Q: What does PBE give for La4Mn2P2O5 (R-3m)?
A: The maximum atomic magnetic moment μ_max is 3.11 Bohr magnetons, the volume magnetization μ_0M is 0.00 T and the min(E_non-FM) − E_FM is -182 meV per magnetic atom.

Q: What does PBE give for hocartite (Ag2FeSnS4)?
A: The maximum atomic magnetic moment μ_max is 3.05 Bohr magnetons, the volume magnetization μ_0M is 0.00 T and the min(E_non-FM) − E_FM is -29 meV per magnetic atom.

Task: estimate the r2SCAN result for MnCo4Ga2Al (I4/mmm).
Answer: maximum atomic magnetic moment μ_max 3.23 Bohr magnetons, volume magnetization μ_0M 0.64 T, magnitude of the spin polarisation of the Fermi-level density of states 33 % and min(E_non-FM) − E_FM 38.3 meV per magnetic atom

Task: estimate the r2SCAN result for ScFe2Co3 (R3m).
Answer: maximum atomic magnetic moment μ_max 3.19 Bohr magnetons, volume magnetization μ_0M 1.48 T, magnitude of the spin polarisation of the Fermi-level density of states 68 % and min(E_non-FM) − E_FM 166 meV per magnetic atom

Q: What does r2SCAN+U give for MnTcO4 (I41md)?
A: The maximum atomic magnetic moment μ_max is 3.27 Bohr magnetons, the volume magnetization μ_0M is 0.37 T, the magnitude of the spin polarisation of the Fermi-level density of states is 52 % and the min(E_non-FM) − E_FM is -43 meV per magnetic atom.

Q: What does HSE06 give for TlCoF6 (Fm-3m)?
A: The maximum atomic magnetic moment μ_max is 3.18 Bohr magnetons, the volume magnetization μ_0M is 0.00 T and the min(E_non-FM) − E_FM is -22 meV per magnetic atom.

Task: estimate the r2SCAN result for VCoP2 (P-3m1).
Answer: maximum atomic magnetic moment μ_max 1.20 Bohr magnetons, volume magnetization μ_0M 0.00 T, magnitude of the spin polarisation of the Fermi-level density of states 0.0 % and min(E_non-FM) − E_FM -41 meV per magnetic atom

Q: What does r2SCAN give for FeNiSi (P63/mmc)?
A: The maximum atomic magnetic moment μ_max is 2.54 Bohr magnetons, the volume magnetization μ_0M is 0.00 T, the magnitude of the spin polarisation of the Fermi-level density of states is 0.0 % and the min(E_non-FM) − E_FM is -41 meV per magnetic atom.

Q: What does r2SCAN give for Gd2MnOs3 (P63/mmc)?
A: The maximum atomic magnetic moment μ_max is 7.18 Bohr magnetons, the volume magnetization μ_0M is 1.16 T, the magnitude of the spin polarisation of the Fermi-level density of states is 38 % and the min(E_non-FM) − E_FM is -65 meV per magnetic atom.

Task: estimate the r2SCAN result for MnFeB (Fmmm).
Answer: maximum atomic magnetic moment μ_max 2.51 Bohr magnetons, volume magnetization μ_0M 1.90 T, magnitude of the spin polarisation of the Fermi-level density of states 20 % and min(E_non-FM) − E_FM 34 meV per magnetic atom

Experimentally, CuBr2 (C2/m) has an ordered moment of 0.39 μB (for Cu, at 1.8 K, by neutron diffraction, on a powder).
Q: What does r2SCAN+rVV10 give for CuBr2 (I-42d)?
A: The maximum atomic magnetic moment μ_max is 0.43 Bohr magnetons, the volume magnetization μ_0M is 0.00 T and the min(E_non-FM) − E_FM is -18.6 meV per magnetic atom.

Q: What does r2SCAN give for ZnMnSe2 (P-4m2)?
A: The maximum atomic magnetic moment μ_max is 4.24 Bohr magnetons, the volume magnetization μ_0M is 0.00 T and the min(E_non-FM) − E_FM is -91 meV per magnetic atom.